* MgHg4STe4 (I-4m2), at 4.5 GPa: r2SCAN (remark: without LO-TO splitting) top optical phonon 297 cm-1
* SrB2SiO6 (R-3): PBEsol (remark: without LO-TO splitting) top optical phonon 1248 cm-1
* LaZn2P2 (I4/mmm): PBEsol (remark: without LO-TO splitting) top optical phonon 270 cm-1
* BeAg2TiS4 (I-42m), uniaxial [100] strain of -3%, laterally clamped: HSE06 (remark: without LO-TO splitting) top optical phonon 510 cm-1
* NiSi (nickel monosilicide) (Pmmn): PBEsol (remark: without LO-TO splitting) top optical phonon 417 cm-1; vs measured: NiSi (Pnma): highest zone-centre phonon = 398 cm⁻¹ (film, Raman scattering at room temperature)
* Sc3In3HfSe8 (R-3m): PET-OMAD-S+D3(BJ) (machine-learned potential) (remark: without LO-TO splitting) top optical phonon 285 cm-1
* Tl2PdHgBr6 (C2/m): r2SCAN (remark: without LO-TO splitting) top optical phonon 251 cm-1
* Zr3N4 (zirconium(IV) nitride) (R-3m): r2SCAN (remark: without LO-TO splitting) top optical phonon 683 cm-1
* Sc3PtNi2 (P4/mmm): MACE-MPA-0 (machine-learned potential) (remark: without LO-TO splitting) top optical phonon 224 cm-1
* Ga7P4As3 (R3m): PET-OMAD-S (machine-learned potential) (remark: without LO-TO splitting) top optical phonon 363 cm-1
* Gd3ScO (Pm-3m), at 3 GPa: HSE06 (remark: not the ground state; without LO-TO splitting) top optical phonon 283 cm-1
* ZrNiCuSi2 (I-4m2): HISS (remark: without LO-TO splitting) top optical phonon 519 cm-1